Simulation summary

In the lab, K2TaCl6 (Fm-3m) shows a volume of 27.72 Å³/atom (293 K, diffraction). r2SCAN+rVV10 gives K2TaCl6 (potassium tantalum chloride) [Fm-3m] a volume per atom of 26.1 Å³/atom.
r2SCAN+rVV10 gives CaGdCuTe3 (calcium gadolinium copper telluride) [Cmcm] a volume per atom of 28.4 Å³/atom.
r2SCAN gives Ba2(O2)F6 [P-1] a volume per atom of 17.3 Å³/atom.
r2SCAN gives intermetallic YPdIn5 [P4/mmm] a volume per atom of 23.3 Å³/atom.
r2SCAN gives Cu6MnTaSe8 (copper manganese tantalum selenide) [F-43m] a volume per atom of 22.4 Å³/atom.
r2SCAN gives intermetallic V6RuPd [Pm-3] a volume per atom of 13.5 Å³/atom.
In experiments on C4H8N10O2 (P-1), the volume is 9.41 Å³/atom (296 K, diffraction). r2SCAN+rVV10 gives C4H8N10O2 [P-1] a volume per atom of 8.9 Å³/atom.
r2SCAN gives intermetallic V2WCr [Fm-3m] a volume per atom of 13.7 Å³/atom.
r2SCAN predicts that Rb2Tl2PtO6 (rubidium thallium platinum oxide) [C2/m] has a volume per atom of 17.1 Å³/atom.
r2SCAN predicts that Cu2NiSbS4 [I-42m] has a volume per atom of 19.2 Å³/atom.
r2SCAN+U+rVV10 predicts that TlCuNpBr6 (thallium copper neptunium bromide) [P-31c] has a volume per atom of 33.3 Å³/atom.
r2SCAN gives Sr2Pd5Sb3 (strontium palladium antimonide) [Ibam] a volume per atom of 22.5 Å³/atom.
r2SCAN gives TiNbCAs [P6_3mc] a volume per atom of 13.8 Å³/atom.
r2SCAN+U predicts that V4O3F9 [P1] has a volume per atom of 12.5 Å³/atom.
r2SCAN predicts that Ca3Mg4 [I4/mmm] has a volume per atom of 30.2 Å³/atom.
r2SCAN gives NaLi2Rh3O6 (sodium lithium rhodium oxide) [C2/m] a volume per atom of 9.9 Å³/atom.
r2SCAN predicts that intermetallic Y3Au [Cmcm] has a volume per atom of 28.9 Å³/atom.
r2SCAN+rVV10 gives Ca6As2PN [P2_1/c] a volume per atom of 24.7 Å³/atom.
r2SCAN predicts that intermetallic SrLa3Rh [P6_3/mmc] has a volume per atom of 38.1 Å³/atom.
r2SCAN+rVV10 predicts that Ca5Sb3Br [P6_3/mcm] has a volume per atom of 28.5 Å³/atom.
r2SCAN gives TlAgMoO5 (thallium silver molybdenum oxide) [C2/c] a volume per atom of 15.9 Å³/atom.
r2SCAN gives intermetallic Hf3Co2Cu3 [P-62m] a volume per atom of 15.3 Å³/atom.
r2SCAN+U gives BaNiF5 (barium nickel fluoride) [P2_12_12_1] a volume per atom of 13.5 Å³/atom.
r2SCAN gives LaYMo2Si2C [Cm] a volume per atom of 18.6 Å³/atom.
r2SCAN predicts that Ba2Ni3Ge2 (barium nickel germanide) [Pmma] has a volume per atom of 21.3 Å³/atom.
r2SCAN gives intermetallic RhPtBi2 [P-3m1] a volume per atom of 22.0 Å³/atom.
r2SCAN gives intermetallic Y2Mg [P4/mmm] a volume per atom of 29.8 Å³/atom.
r2SCAN predicts that SnB2S4 [P2_1/c] has a volume per atom of 18.8 Å³/atom.
r2SCAN+rVV10 gives Y4SbTeSe2 [P2/m] a volume per atom of 26.4 Å³/atom.
r2SCAN+rVV10 predicts that Au2SbTe2 [P-3m1] has a volume per atom of 25.4 Å³/atom.
r2SCAN gives V2WCr2 [Cmcm] a volume per atom of 13.1 Å³/atom.
r2SCAN gives intermetallic TaRh2Pt [P4/mmm] a volume per atom of 14.8 Å³/atom.